Computed values

| Formula | Symmetry | Case | Functional | Remark | top zone-centre optical mode [cm⁻¹] | observed |
|---|---|---|---|---|---|---|
| ordered InAs0.5P0.5 | P-4m2, #115 | +1.2% biaxial strain parallel to (001) | r²SCAN | without LO-TO splitting | 294 | - |
| Cd5HgSe6 (cadmium mercury selenide) | P3m1, #156 | - | Stillinger-Weber (force field) | without LO-TO splitting | 258 | - |
| InAl2P2As | P3m1, #156 | - | PBE | without LO-TO splitting | 419 | - |
| disodium peroxide (NaO) | P4_2/mmc, #131 | - | LDA | without LO-TO splitting | 437 | NaO (P-62m): highest zone-centre phonon = 793 cm⁻¹ (powder, Raman spectroscopy) |
| tetragonal PbTiO3 | P4mm | +1.5% uniaxial strain along [100] | PET-OMAD-S (machine-learned potential) | without LO-TO splitting | 624 | unstrained PbTiO3 (tetragonal, P4mm): highest zone-centre phonon = 794 cm⁻¹ (single crystal, A1(LO3) mode, Raman) |
| WTa3Si2Ge2 | Pm, #6 | - | SevenNet-0 (machine-learned potential) | doubtful: it relaxed to a cell whose proportions differ from the given one's by over 8%; without LO-TO splitting | 391 | - |
| Mg3CdZn2S6 | P3m1 | - | PET-OMat-S (machine-learned potential) | without LO-TO splitting | 386 | - |
| PdCuSn8 | C222 | - | revPBE | without LO-TO splitting | 156 | - |
| ordered Ga0.5Al1.5S3 | Cm, #8 | - | SevenNet-0 (machine-learned potential) | without LO-TO splitting | 434 | - |
| cubic tungstia | - | uniaxial ε_[110] = -1.5%, ε_⊥ = 0 | PBEsol | without LO-TO splitting | 603 | - |
| Mg4CdZnO6 | P2/m | - | PET-OMat-S (machine-learned potential) | without LO-TO splitting | 591 | - |
| CaPbHf2O6 (calcium lead hafnium oxide) | P4/mmm, #123 | - | SevenNet-0 (machine-learned potential) | without LO-TO splitting | 794 | - |
| In3PAs2 | P3m1, #156 | - | MACE-MPA-0 (machine-learned potential) | without LO-TO splitting | 300 | - |
| mercury(II) sulfate (HgSO4) | F-43m, #216 | - | PBE | without LO-TO splitting | 1058 | - |
| CdHgZnS3 (cadmium mercury zinc sulfide) | P3m1, #156 | -2.4% biaxial strain parallel to (0001) | PBEsol | without LO-TO splitting | 334 | - |
| TaNbBi2 | Imm2 | - | PBE | without LO-TO splitting | 203 | - |